Task: estimate the PET-OMat-S (machine-learned potential) result for a neutral titanium antisite on the copper site in TiNiCu (No. 107) (supercell size: 27 atoms, reference: pure elements).
Answer: formation enthalpy 1.26 eV

Q: What does r2SCAN+rVV10 give for the (100) AuCd-type MoIr surface (film thickness 6.7 Å)?
A: The work function Φ is 5.03 eV.

Task: estimate the DFT (PBE) result for the (010) SnGe4STe4 surface (No. 8) (film thickness 4.2 Å).
Answer: mean nearest-neighbour distance 2.706 Å, separation of the film's two opposite outermost atomic planes 2.338 Å and separation of the closest pair of atoms 2.415 Å

Task: estimate the SevenNet-l3i5+D3(BJ) (machine-learned potential) result for a neutral Se vacancy in Se (P3121) (under -1% of biaxial strain in the (0001) plane, 27-atom cell, from the pure elements).
Answer: formation enthalpy 0.90 eV

Q: What does PBE+D3(BJ) give for ScSbSe2Te (No. 160)?
A: The a-axis length is 3.984 Å, the lattice parameter c is 28.62 Å, the calculated density is 5.728 g cm⁻³, the mean nearest-neighbour distance is 2.791 Å and the average interlayer spacing is 9.541 Å.

Q: What does DFT-LDA give for Sc2ZrAs2Se2 (No. 47)?
A: The density of states N(E) averaged over approximately E_F ± 0.4 eV is 0.364 states/eV per atom.

Task: estimate the DFT-LDA result for the (001) ReSTe surface (No. 216) (film thickness 15.3 Å).
Answer: work function Φ 4.98 eV

Task: estimate the PBEsol+D3(BJ) result for a free-standing 2D crystal of BiSbTe3 (No. 160) (thickness 1 layer).
Answer: computed band gap 0.85 eV

Q: What does DFT (PBE) give for the (11-20) Zn5SeTe4 surface (No. 160) (film thickness 6.4 Å) (remark: doubtful: it includes the strain energy of another functional's geometry)?
A: The surface energy γ is 0.30 J/m^2.

Q: What does MACE-MPA-0 (machine-learned potential) give for La2LuScO6 (Pm)?
A: The VRH shear modulus G is 40.14 GPa, the Hill Young's modulus E_H is 104.1 GPa, the frequency of the highest optical mode at Γ in the computed cell is 569.0 cm⁻¹, the polycrystalline Poisson's ratio ν (Hill average) is 0.296, the longitudinal wave velocity of the polycrystalline aggregate is 4.826 km s⁻¹ and the polycrystalline transverse sound velocity is 2.596 km s⁻¹.

Task: estimate the DFT (PBEsol) result for a neutral sulfur monovacancy (4-fold site) in covellite CuS (No. 194) (36-atom host supercell).
Answer: density of states N(E) averaged over approximately E_F ± 0.4 eV 0.463 states/eV per atom

Q: What does DFT (PBEsol) give for a slab cut parallel to the (010) plane of MgAl5 (roughly 7 Å in thickness, corresponding to a {110} face of the cubic parent)?
A: The density of states N(E) averaged over approximately E_F ± 0.2 eV is 0.481 states/eV per atom.

Task: estimate the PET-OMat-S (machine-learned potential) result for Ni2Pd2GeSi3 (Pm).
Answer: formation enthalpy -0.42 eV/atom

Q: What does r2SCAN+rVV10 give for CuAgIn2Se4 (No. 82)?
A: The VRH shear modulus G is 17.05 GPa, the Hill Young's modulus E_H is 46.70 GPa, the mixing enthalpy with respect to I-42d CuInSe2 and I-42d AgInSe2 is 4.361 meV/atom, the polycrystalline Poisson's ratio ν (Hill average) is 0.369, the longitudinal wave velocity of the polycrystalline aggregate is 3.781 km s⁻¹ and the polycrystalline transverse sound velocity is 1.720 km s⁻¹.

Q: What does DFT (PBEsol) give for a neutral tellurium monovacancy in Zn5S3Te2 (No. 5) (supercell size: 40 atoms, reference: pure elements)?
A: The formation enthalpy is 2.94 eV.

Q: What does DFT-LDA give for the (11-20) Ni2SbAs surface (No. 187) (film thickness 9.4 Å)?
A: The work function Φ is 4.85 eV.

Q: What does DFT (PBE) give for the (11-20) W6Mo surface (No. 148) (film thickness 11.9 Å)?
A: The density of states N(E) averaged over approximately E_F ± 0.2 eV is 0.681 states/eV per atom.

Q: What does DFT (r2SCAN) give for a free-standing 2D crystal of W2Se3Te (No. 31) (thickness 1 layer) (remark: doubtful)?
A: The E_vac − E_VBM is 4.90 eV.

Q: What does DFT (PBE) give for W2MoSiGe5 (No. 5)?
A: The average volume per atom is 15.3 Å3/atom.

Q: What does DFT (PBE) give for a phosphorus substitutional on selenium (site 4 of 4) in NbWSe4 (No. 164) (1 out of 24)?
A: The density of states N(E) averaged over approximately E_F ± 0.4 eV is 0.396 states/eV per atom.

Task: estimate the DFT-LDA result for the (001) PdAuSn6Bi2 surface (No. 3) (film thickness 5.9 Å).
Answer: work function Φ 3.99 eV

Task: estimate the DFT (PBE) result for Ge2BiSbTe5 (No. 8) (remark: doubtful: it includes the strain energy of another functional's geometry).
Answer: mixing enthalpy with respect to Cm Ge2Sb2Te5 and Cm Ge2Bi2Te5 0.600 meV/atom

Q: What does rev-vdW-DF2 give for a sheet of 2H-WS2 (P63/mmc) (2 layers)?
A: The directional harmonic mean hole mass ⟨1/m_h*⟩⁻¹ is 1.017 m_0.

Q: What does hybrid DFT (HSE06) give for a tantalum substitutional on tungsten in a sheet of WMoS3Te (x_Ta = 25%) (remark: doubtful: the moment doesn't fit the electron count, so bands are partly filled on this k-mesh)?
A: The computed max. energy gap near E_F is 1.397 eV, the computed occupied-unoccupied gap is 0.000 eV, the total magnetization of the cell is 0.500 μB and the highest spin moment of any atom is 0.148 μB.

Q: What does DFT-LDA give for the (11-20) surface of AuAg3 (R-3m) (7.2 Å film) (remark: doubtful: it includes the strain energy of another functional's geometry)?
A: The surface energy γ is 1.63 J/m^2.

Q: What does DFT (PBE) give for NaSc3HgSbAs3 (No. 160) (remark: doubtful: the gap is so narrow that the bands may be inverted)?
A: The directional harmonic mean hole mass ⟨1/m_h*⟩⁻¹ is 0.583 m_0.

Q: What does PBE+D3(BJ) give for MoSSe (No. 164)?
A: The a-axis length is 3.213 Å and the lattice parameter c is 12.42 Å.

Q: What does HSE03 give for an arsenic substitutional on sulfur in a sheet of GaS (+1.2% in-plane biaxial strain, 25% As doping) (remark: doubtful)?
A: The total magnetization of the cell is 0.500 μB and the highest spin moment of any atom is 0.092 μB.

Q: What does DFT-LDA give for the (110) ZnTe surface (film thickness 10.9 Å)?
A: The computed E_g^dir is 1.907 eV.
Experiment gives bulk ZnTe (F-43m) a band gap of 2.39 eV (2 K).

Q: What does DFT (PBE) give for the (0001) Sn surface (No. 194) (hydrogen-terminated film, 15.3 Å thick) (remark: doubtful)?
A: The density of states N(E) averaged over approximately E_F ± 0.2 eV is 0.025 states/eV per atom.

Q: What does PET-OMat-S (machine-learned potential) give for Mo3Al3SiGe2 (No. 5)?
A: The VRH shear modulus G is 98.30 GPa, the Hill Young's modulus E_H is 245.3 GPa, the frequency of the highest optical mode at Γ in the computed cell is 387.3 cm⁻¹, the mixing enthalpy with respect to P3212 MoAlGe and P3212 MoAlSi is 2.245 meV/atom, the polycrystalline Poisson's ratio ν (Hill average) is 0.248 and the longitudinal wave velocity of the polycrystalline aggregate is 6.617 km s⁻¹.

Q: What does PBE+D3(BJ) give for a sheet of SnCuO2 (P4mm) (3 layers)?
A: The mean nearest-neighbour distance is 2.028 Å, the z_max − z_min of the atomic positions is 9.985 Å and the average interlayer spacing is 4.226 Å.